DFT results

compound & symmetry & case & method & remark & result & experiment \\
\hline
orthorhombic PtCoFe2B2 & Pma2 & - & r2SCAN+rVV10 & - & density of states within about 0.4 eV of the Fermi level 0.525 states/eV per atom; spin polarisation near the Fermi level -49.16 %; largest spin moment on one atom 2.748 μB & - \\
yavapaiite-type MoBaP2O8 & - & +1% uniaxial strain along [001] & LDA & doubtful & density of states within about 0.4 eV of the Fermi level 0.259 states/eV per atom; spin polarisation near the Fermi level 89.36 % & - \\
orthorhombic NbTa6C7 & Immm & -1% biaxial strain in the (010) plane & r2SCAN & - & density of states within about 0.4 eV of the Fermi level 0.301 states/eV per atom; energy relative to the unstrained cell 6.161 meV/atom; mean in-plane stress, positive in tension -9.148 GPa & - \\
trigonal WSiC2 & P3m1 & - & r2SCAN+rVV10 & - & density of states within about 0.4 eV of the Fermi level 0.317 states/eV per atom & - \\
orthorhombic NbTa5N6 & Imm2 & +1.6% biaxial strain in the (001) plane & PBE & - & density of states within about 0.4 eV of the Fermi level 0.127 states/eV per atom; energy relative to the unstrained cell 10.87 meV/atom; mean in-plane stress, positive in tension 9.278 GPa & - \\
Ta3AlC2 & P63/mmc & +2% uniaxial strain along [0001] & r2SCAN & - & density of states within about 0.4 eV of the Fermi level 0.164 states/eV per atom; energy relative to the unstrained cell 5.251 meV/atom; uniaxial stress, positive in tension 6.559 GPa & - \\
orthorhombic Al3MgB8 & Pmmm & +2.4% biaxial strain in the (001) plane & r2SCAN & - & density of states within about 0.4 eV of the Fermi level 0.106 states/eV per atom; energy relative to the unstrained cell 14.92 meV/atom; mean in-plane stress, positive in tension 10.71 GPa & - \\
orthorhombic W2C & - & +2.4% uniaxial strain along [001], other dimensions held & PBEsol & - & density of states within about 0.4 eV of the Fermi level 0.485 states/eV per atom; energy relative to the unstrained cell 11.66 meV/atom; uniaxial stress, positive in tension 12.90 GPa & - \\
trigonal WTaSe2Te2 & P3m1 & - & PBE & doubtful & density of states within about 0.4 eV of the Fermi level 0.463 states/eV per atom & - \\
monoclinic Ru2NbZrSi2 & Pm & - & PBE & - & density of states within about 0.4 eV of the Fermi level 0.638 states/eV per atom & - \\
cubic Cr2HgS4 & Fd-3m & +1% uniaxial strain along [001] & PBEsol & - & density of states within about 0.4 eV of the Fermi level 0.089 states/eV per atom; spin polarisation near the Fermi level 37.94 %; largest spin moment on one atom 2.860 μB; energy relative to the unstrained cell 0.340 meV/atom; uniaxial stress, positive in tension 0.622 GPa & Cr2HgS4 (Fd-3m): ordered moment = 2.7 μB (for Cr, give or take 0.1, at 1.5 K, by neutron diffraction, on a powder) \\
cubic AlTi2O4 & Fd-3m & at 3 GPa & GFN1-xTB (tight binding) & - & density of states within about 0.4 eV of the Fermi level 1.192 states/eV per atom & - \\
orthorhombic MoTiN & Fdd2 & - & r2SCAN & - & density of states within about 0.4 eV of the Fermi level 0.667 states/eV per atom; energy relative to the Imma order 2.423 meV/atom & - \\
hexagonal Pd10YNa & P6/mmm & -1.6% uniaxial strain along [0001] & PBEsol & - & density of states within about 0.4 eV of the Fermi level 0.815 states/eV per atom; energy relative to the unstrained cell 2.675 meV/atom; uniaxial stress, positive in tension -3.298 GPa & - \\
cubic ThB12 & Fm-3m & - & r2SCAN+rVV10 & - & density of states within about 0.4 eV of the Fermi level 0.122 states/eV per atom & - \\
Te & C2/m & - & PBE+D3(BJ) & - & density of states within about 0.4 eV of the Fermi level 0.512 states/eV per atom; energy relative to the P3221 structure 16.44 meV/atom & - \\